DFT results

With HSE06@PBE, we obtain for a (110) film of KCl (about 9 Å thick, with Rb for the outermost K) an ionization potential of 6.65 eV.

With r2SCAN, we obtain for Ge1 O6 Ti2 in C2, monoclinic a theoretical band gap of 4.28 eV.

With PBE, we obtain for the neutral Oᵢ defect in Ba2 O6 Ti1 Zr1 in Fm3̄m, cubic (supercell of 30 atoms) a theoretical widest gap near the Fermi level of 2.301 eV and a theoretical gap between filled and empty levels of 2.301 eV. Experimentally, undoped Ba2 O6 Ti1 Zr1 (alloy, Pm-3m) has a band gap of 3.3 eV (diffuse reflectance).

Calculations on the WC-type NbN(112̄0) surface in P6̄m2, hexagonal (d_slab = 4.4 Å) with rev-vdW-DF2 (remark: doubtful: it includes the strain energy of another functional's geometry) yield a surface energy of 3.34 J/m².

Calculations on Ge5 N8 Si1 in I4̄, tetragonal with PBEsol yield a shear modulus (Hill average) of 106.6 GPa, a Young's modulus (Hill average) of 272.4 GPa, an elastic constant C11 of 281.9 GPa and an elastic constant C12 of 164.7 GPa.

With PBE+D3(BJ), we obtain for NbWSe4 in Pmmn a lattice constant a of 3.352 Å, a lattice constant b of 12.62 Å, a lattice constant c of 5.801 Å, a density of 8.022 g/cm³, a mean distance to the nearest neighbour of 2.547 Å and a mean spacing of the layers of 6.310 Å.

With MACE-MPA-0 (machine-learned potential), we obtain for the neutral Va(Sb) defect in Al3 As2 Sb1 in Imm2, orthorhombic (30-atom simulation cell, with respect to the elemental phases) a formation energy of 2.76 eV.

Calculations on a (010) slab of shcherbinaite (V₂O₅) (d_slab = 5.8 Å) with PBE yield an ionization potential of 6.59 eV.

With LDA, we obtain for the In1 Ni4 Sb1(112̄0) surface in P6̄m2, hexagonal (d_slab = 8.6 Å) (remark: doubtful: it includes the strain energy of another functional's geometry) a surface energy of 1.53 J/m².

Calculations on Ge3Si in Pmn21 with PET-MAD-S 1.6 (machine-learned potential) yield a volume of 22.1 Å³ per atom.

Calculations on a nanosheet of skippenite (Bi₂Se₂Te) (1-layer-thick film) with HSE06@PBE yield a theoretical band gap of 1.71 eV. Measurements on bulk Bi2Se2Te (alloy, R-3m) find a band gap of 0.25 eV (ARPES at 10-80 K).

Calculations on Ta3NbP4 in C2 with WC (remark: doubtful: it includes the strain energy of another functional's geometry) yield an energy of mixing from NbP and TaP in the I41md structure of -1.198 meV/atom.

With PBEsol, we obtain for the neutral Oᵢ defect in FeB-type TiSi in Pnma, orthorhombic (32-atom supercell, Si-rich conditions) a formation energy of -1.36 eV.

With PET-MAD-S 1.6 (machine-learned potential), we obtain for the Ca1 F2(010) surface in Pmc2₁, orthorhombic (d_slab = 16.7 Å) a surface energy of 0.82 J/m². Experimentally, Ca1 F2 (phase not stated) has a surface energy of 0.45 J/m² (78 K).

Calculations on the Se1 Zn1(110) surface (d_slab = 9.8 Å) with HSE06 yield a theoretical smallest direct gap of 3.059 eV. As measured, bulk Se1 Zn1 (F-43m) has a band gap of 2.8 eV (bulk).

With PET-OMAD-S+D3(BJ) (machine-learned potential), we obtain for S1 Se1 Zr1 in P3m1, trigonal a volume of 21.5 Å³ per atom.

Calculations on the C1 N1 Nb1 W1(112̄0) surface in P3m1, trigonal (d_slab = 8.8 Å) with PET-MAD-S 1.6 (machine-learned potential) yield a surface energy of 3.29 J/m².

Calculations on the Ge1 Ni2 Si1(010) surface in Pmc2₁, orthorhombic (d_slab = 11.2 Å) with MACE-MPA-0 (machine-learned potential) yield a surface energy of 1.86 J/m².

With LDA, we obtain for the neutral Ga(In) defect (site 2 of 3) in As5 Ga2 In3 in Cm, monoclinic (30-atom simulation cell, with respect to the elemental phases) (remark: doubtful: it includes the strain energy of another functional's geometry) a formation energy of -0.14 eV.

Calculations on the Pb(Sc) defect (site 2 of 2) in Al1 Ga1 N4 Sc2 in I4̄, tetragonal (doped with 10% lead) with PBE yield a net spin moment of the cell of 0.926 μB and a largest spin moment on one atom of 0.163 μB.

Calculations on the As(S) defect in Cs1 Li3 S2 in P3̄m1, trigonal (1/12 substitution) with r2SCAN yield a net spin moment of the cell of 1 μB and a largest spin moment on one atom of 0.356 μB.

Calculations on the In1 N5 Sc4(110) surface in I4/mmm, tetragonal (d_slab = 9.0 Å) with PET-OMat-S (machine-learned potential) yield a surface energy of 1.01 J/m².

With PBE+D3(BJ), we obtain for AlGa3Sb3Bi in Pmm2 a theoretical band gap of 0.00 eV.

With PBE+D3(BJ), we obtain for 3R-NbSe2 in R3m a lattice constant a of 3.421 Å, a lattice constant c of 18.60 Å, a density of 6.626 g/cm³, a mean distance to the nearest neighbour of 2.593 Å and a mean spacing of the layers of 6.201 Å. In the lab, it shows a = 3.45, c = 18.88 Å (3R, phase reported at Nb excess x about 0.11). In the lab, NbSe2 (2H, P63/mmc) shows a density of 6.3 g/cm³.